Computed values

We ran SevenNet-0 (machine-learned potential) on GaAl5P6 (Cm) (-1.6% strain applied along the [010] axis) and found that its total energy per atom referenced to zero strain is 1.462 meV atom⁻¹ and its longitudinal stress in uniaxial tension (+) or compression (−) is -1.372 GPa.

When Sc2CrRh5B2 (P4/mbm) is calculated with PBE, the atomic volume is 13.4 Å³ per atom. Experiment gives Sc2CrRh5B2 (P4/mbm) a volume of 13.33 Å³/atom (diffraction).